Simulation summary

## Ni3CoSe2S2 in P-42m, No. 111, (2+2) SL
r²SCAN+rVV10 results
net spin moment: 0.18 μB/atom

## L21 Fe2MnSi
LDA results
net spin moment: 0.75 μB/atom
lab value: saturation moment per atom = 0.4625 μB (2 K, spontaneous magnetization)

## Co2IrW in Amm2, No. 38
r²SCAN results
net spin moment: 0.45 μB/atom

## Au5Ti in Cmmm, No. 65
GGA-PBEsol results
net spin moment: 0.10 μB/atom

## Co3Fe3Pd2Pt2 in Pmm2, No. 25, (1+1) SL
OFR2 results
net spin moment: 1.50 μB/atom

## Pt6CoFe in Fm-3m, No. 225, (1+1) SL
r²SCAN results
net spin moment: 0.93 μB/atom

## Co2Rh2RuAg in Pm, No. 6, (2+2) SL
TM results
net spin moment: 0.75 μB/atom

## IrCo3TaNb in R3m, No. 160
BEEF-vdW results
net spin moment: 0.48 μB/atom

## FePdNi2 in P4/mmm
GGA-PBEsol results
net spin moment: 1.16 μB/atom

## HfPtCo4 in F-43m
SCAN+rVV10 results
net spin moment: 1.11 μB/atom

## A-type cerium(III) oxide
PBEsol+SOC results
net spin moment: 0.39 μB/atom

## Rh3Ir3Gd2C2 in R-3m, No. 166, (2+2) SL
GGA-PBEsol results
net spin moment: 1.40 μB/atom